Computed values

1. Bi2Ti4O11 (space group C2/c): r2SCAN+rVV10 magnetic moment per atom 0.00 μ_B/atom
2. Zn2SbI (space group I-42d): HSE06+D3 magnetic moment per atom 0.00 μ_B/atom
3. SmOBr (space group P4/nmm): r2SCAN+rVV10 (remark: 4f moments left out) magnetic moment per atom 0.00 μ_B/atom
4. Cs6Ba2Pd (space group P-3m1): r2SCAN+rVV10 (remark: the magnetic order is undecided) magnetic moment per atom 0.07 μ_B/atom
5. Sr2Mg2Ta3Fe2Ni2Sb5S2 (space group I-4m2): DFT (r2SCAN) magnetic moment per atom 0.00 μ_B/atom
6. Ba2NiO3 (space group Immm): r2SCAN+U magnetic moment per atom 0.00 μ_B/atom
7. K4AuI3 (space group Cmmm): r2SCAN+rVV10 magnetic moment per atom 0.00 μ_B/atom
8. half-Heusler MgCuSb (space group F-43m): DFT (PBEsol) magnetic moment per atom 0.00 μ_B/atom
9. ZrTi3O8 (space group Pc): hybrid DFT (HSE06) magnetic moment per atom 0.00 μ_B/atom
10. AlSe2O5F (space group P2/c): r2SCAN+D4 magnetic moment per atom 0.00 μ_B/atom
11. L10 FeNi: OFR2 magnetic moment per atom 1.64 μ_B/atom; vs experiment: FeNi (alloy, Fm-3m): saturation moment per atom = 1.64 μB (magnetic induction)
12. BeThO3 (space group Pm-3m): DFT (r2SCAN) magnetic moment per atom 0.00 μ_B/atom
13. LiNi4O5 (space group C2/m): r2SCAN+U magnetic moment per atom 0.00 μ_B/atom
14. CeHfO4 (space group C2/c): DFT (r2SCAN) magnetic moment per atom 0.00 μ_B/atom
15. Ba5SrO6 (space group Cmmm): hybrid DFT (HSE06) magnetic moment per atom 0.00 μ_B/atom
16. Mg6CBi2 (space group Fm-3m): DFT (r2SCAN) magnetic moment per atom 0.00 μ_B/atom
17. NiRhIn2 (space group Fm-3m): r2SCAN+rVV10 magnetic moment per atom 0.00 μ_B/atom
18. Li2Ge2S5 (space group Imm2): r2SCAN+rVV10 magnetic moment per atom 0.00 μ_B/atom
19. Cu2Ag6Zn3Si2 (space group Pmma): DFT (r2SCAN) magnetic moment per atom 0.00 μ_B/atom
20. Li2Zn3O4 (space group I-43m): DFT (r2SCAN) magnetic moment per atom 0.00 μ_B/atom
21. K4NaBa (space group P4mm): revTPSS magnetic moment per atom 0.00 μ_B/atom
22. Be2GaVO6 (space group P-1): DFT (r2SCAN) magnetic moment per atom 0.00 μ_B/atom
23. In4GaP5 (space group I-4m2): hybrid DFT (HSE06) magnetic moment per atom 0.00 μ_B/atom
24. ZnBeGe2N4 (space group I-4): DFT (r2SCAN) magnetic moment per atom 0.00 μ_B/atom
25. NF3 (space group R3m): r2SCAN+rVV10 magnetic moment per atom 0.00 μ_B/atom
26. Al2SnS4 (space group I4): DFT (r2SCAN) magnetic moment per atom 0.00 μ_B/atom
27. CaBiO3 (space group R3): DFT (r2SCAN) magnetic moment per atom 0.00 μ_B/atom
28. RuOs3Al12 (space group Pmm2): hybrid DFT (HSE06) magnetic moment per atom 0.00 μ_B/atom
29. Cs2Li2TiO4 (space group P-1): hybrid DFT (HSE06) magnetic moment per atom 0.00 μ_B/atom
30. Cs2TlAs3P4 (space group Cmc2_1): r2SCAN+rVV10 magnetic moment per atom 0.00 μ_B/atom
31. Ti7N8 (space group Fm-3m): DFT (r2SCAN) magnetic moment per atom 0.00 μ_B/atom
32. BaSr2Hf6N9 (space group P63/mmc): DFT (r2SCAN) magnetic moment per atom 0.00 μ_B/atom